Cs5Sb8 (P21/c): calculated and measured properties

Volume: experiment: 43.21 Å³/atom (diffraction) | calculated: r2SCAN+rVV10 43.84 Å³/atom